Calculated properties

At the DFT-LDA level, fcc Pd (remark: doubtful) shows a density of states N(E) averaged over approximately EF ± 0.4 eV of 1.606 states/eV per atom.
According to r²SCAN+D3(BJ), ordered Si0.5Ge0.5S2 (Pbcm) (superlattice, 2/2 stacking) has a ΔEf of -0.6 eV atom⁻¹.
At the r2SCAN meta-GGA level, Y2Ag2MgSn (P3m1) (2 + 2 superlattice) shows an average volume per atom of 24 Å³ per atom.
At the MACE-MPA-0 (machine-learned potential) level, Mn6Hg2CN (P4/mmm) shows a ΔEf of 0.0 eV atom⁻¹.
At the GGA-PBE level, CoIr (P-3m1) (superlattice, 2/2 stacking) shows a theoretical Eg of 0.0 eV.
At the MACE-MPA-0 (machine-learned potential) level, Y2TaNbO8 (P1) (superlattice, 2/2 stacking) shows a ΔEf of -3.3 eV atom⁻¹.
According to GGA-PBE, ordered Al0.5Ga0.5P (P-4m2) (superlattice, 3/3 stacking) has a crystal density of 3.158 g/cc, a ⟨dNN⟩ of 2.383 Å, a unit-cell parameter a of 3.895 Å, a cell length c of 16.50 Å, a mean nearest-neighbour (NN) distance of gallium for a coordination number of 4 of 2.385 Å and a mean nearest-neighbour (NN) distance of aluminum for a coordination number of 4 of 2.383 Å.
According to SCAN, a sheet of InSe has a valence band maximum below the vacuum level of 6.3 eV.
According to optB88-vdW, Zr2Ta2Si3Ge (Pm) (remark: doubtful: it includes the strain energy of another functional's geometry) has a ΔEf of -0.3 eV atom⁻¹.
According to RPBE, Ni2Cu2AlIn (P3m1) (superlattice, 1/1 stacking) has a density of states N(E) averaged over approximately EF ± 0.4 eV of 0.607 states/eV per atom.
At the SevenNet-0 (machine-learned potential) level, RbLaHfZrO6 (Amm2) (superlattice, 2/2 stacking) shows an average volume per atom of 15 Å³ per atom.
According to LDA (VWN), HfZrTi2Nb2N6 (P3m1) (superlattice, 1/1 stacking) has a density of states N(E) averaged over approximately EF ± 0.4 eV of 0.396 states/eV per atom.
According to PW91, Ni2MnIn (Fm-3m) has a density of states N(E) averaged over approximately EF ± 0.4 eV of 0.675 states/eV per atom, a spin polarisation in the vicinity of the Fermi level of -31.71 % and a maximum atom-resolved spin moment of 3.453 Bohr magnetons. Measurements on Ni2MnIn (Fm-3m) find an ordered moment of 3.7 μB (for Mn, 15 K, XMCD).
At the GGA-PBEsol level, In4Al2PNSb4 (P-4m2) (superlattice, 2/2 stacking) shows a crystal density of 5.308 g/cc, a ⟨dNN⟩ of 2.537 Å, a unit-cell parameter a of 4.260 Å, a cell length c of 36.03 Å, a mean nearest-neighbour (NN) distance of nitrogen for a coordination number of 4 of 2.318 Å and a mean nearest-neighbour (NN) distance of phosphorus for a coordination number of 4 of 2.568 Å.
According to GW (G₀W₀@PBE), ordered W0.5Mo0.5S2 (P-6m2) has a theoretical Eg of 1.3 eV. In experiments on W0.5Mo0.5S2 (alloy, P63/mmc), the band gap is 1.4 eV (photoluminescence at ambient conditions).
According to GGA-PBEsol, Na2Mg2SbAs (Pccm) (superlattice, 2/2 stacking) has a crystal density of 3.240 g/cc, a ⟨dNN⟩ of 2.868 Å, a unit-cell parameter a of 7.379 Å, a unit-cell parameter b of 12.73 Å, a cell length c of 6.355 Å and a mean nearest-neighbour (NN) distance of arsenic for a coordination number of 9 of 3.023 Å.
At the PET-OMAD-S (machine-learned potential) level, BaSrTi2O6 (R-3m) (superlattice, 2/2 stacking) shows an average volume per atom of 12 Å³ per atom.
According to GGA-PBEsol, TiWAl2Co2 (P-4m2) (superlattice, 2/2 stacking) (remark: doubtful: it includes the strain energy of another functional's geometry) has a ΔEf of -0.2 eV atom⁻¹.
At the PET-OMAD-S (machine-learned potential) level, Ti2NbVSi3Pd (Pmmm) (superlattice, 2/2 stacking) shows a ΔEf of -0.5 eV atom⁻¹.
At the GGA-PBE level, CaMgSi (Pnma) shows an average volume per atom of 23 Å³ per atom. Measurements on CaMgSi (Pnma) find a volume of 22.93 Å³/atom (296 K, diffraction).
At the GGA-PBEsol level, NiRuSi4 (P4/mmm) (superlattice, 1/1 stacking) shows a ΔEf of -0.4 eV atom⁻¹.
At the GGA-PBEsol level, ordered Sn0.125Ge0.125Si0.75 (P3m1) (superlattice, 1/1 stacking) shows a density of states N(E) averaged over approximately EF ± 0.4 eV of 0.122 states/eV per atom.
According to DFT-LDA, an isolated sheet of GeC (180°-twisted bilayer, C-on-C stacking) has a theoretical Eg of 1.7 eV.
According to PBE+U, 2H-BaMnO3 (P63/mmc) (remark: not the ground state) has a theoretical Eg of 1.8 eV.